Computed values

According to r²SCAN+U, with Pr³⁺ and U = 5 eV, As4 Co1 O32 Pr8 V3 (I-42m, tetragonal) (U: 5, valence: 3) has a position of the highest occupied 4f level (r2SCAN+U) of -1.6 eV and a lowest-lying empty 4f level position calculated with r2SCAN + Hubbard U of 4.1 eV. According to r2SCAN, Ce2 Cu3 N6 O6 Sr10 (C2/m, monoclinic) has an atomic volume of 17.3 Å3/atom. According to r2SCAN, the sodium terbium gold telluride Na2TbAu2Te4 (C2/m, monoclinic) (remark: 4f moments left out) has a total magnetic moment per atom of 0.00 μB per atom. At the r²SCAN+U level, the lithium vanadium oxide Li2VO3 (C2/m, monoclinic) shows a total magnetic moment per atom of 0.00 μB per atom. According to r2SCAN, Cs1 N18 Sc2 Si6 W6 (C2/m, monoclinic) has a total magnetic moment per atom of 0.00 μB per atom. According to r2SCAN, the (0001) surface of C2 Sb1 Ti3 (P-3m1, trigonal) has a surface energy σ of 0.79 J/m^2. According to r2SCAN, the scandium silicide Sc5Si3 (P63/mcm, hexagonal) has a ΔH_f of -0.81 eV/atom. Experiment gives it a formation enthalpy of -719.1 kJ/mol (solute-solvent drop calorimetry at 1473 K). According to r2SCAN, the copper rhenium oxide Cu5Re2O10 (P-1, triclinic) has a modulus of rigidity of 11 GPa and a Young's modulus E of 29 GPa. According to G0W0 with spin-orbit coupling, the lead beryllium fluoride PbBeF4 (Pnma, orthorhombic) has a calculated band-gap energy of 8.03 eV. At the r2SCAN level, F1 Mo1 Ni2 O11 Re2 Ru1 (Amm2, orthorhombic) shows a total magnetic moment per atom of 0.17 μB per atom. At the r2SCAN level, the (321) surface of Mo-Ru compound Mo3Ru (Pm-3n, cubic) shows a WF of 4.26 eV. At the r2SCAN level, Hf1 Li1 S6 Sc1 Zr1 (C2, monoclinic) shows an ε_elec from r2SCAN of 6.87. At the r2SCAN level, the (021) surface of V-Ru-Ir compound VRu3Ir2 (Cmcm, orthorhombic) shows a surface energy σ of 3.12 J/m^2. At the r2SCAN level, N3 Si1 V1 (P-3m1, trigonal) shows a total magnetic moment per atom of 0.00 μB per atom. At the r²SCAN+U+rVV10 level, alpha-CoV2O6 (C2/m) shows a calculated band-gap energy of 2.27 eV. At the r²SCAN+D4 level, Ge3 Sb2 Se6 (C2/m, monoclinic) shows a total magnetic moment per atom of 0.00 μB per atom. At the r2SCAN level, monoclinic Ta6S shows a ΔH_f of -0.32 eV/atom. According to r2SCAN, the cesium lanthanum copper arsenide CsLaCu4As4 (P4/mmm, tetragonal) has a ΔH_f of -0.53 eV/atom. At the r²SCANh level, N32 Os1 Si15 Zn16 (P1, triclinic) shows a total magnetic moment per atom of 0.00 μB per atom. At the vdW-DF3-opt2 level, the tin tantalum sulfide Sn3Ta2S4 (R-3m, rhombohedral) shows a total magnetic moment per atom of 0.00 μB per atom. At the r2SCAN level, C1 Si3 Y5 (P63/mcm, hexagonal) shows a total magnetic moment per atom of 0.00 μB per atom. According to r2SCAN, the Co-Ni-Pt compound CoNi3Pt2 (C2/m, monoclinic) has a total magnetic moment per atom of 0.84 μB per atom. According to HSE06, Cd1 F2 O6 S2 (P-3, trigonal) has a calculated minimum direct band gap of 7.32 eV. At the r2SCAN level, C3 Ca3 P2 Sr2 (Pnma, orthorhombic) shows a calculated band-gap energy of 1.87 eV.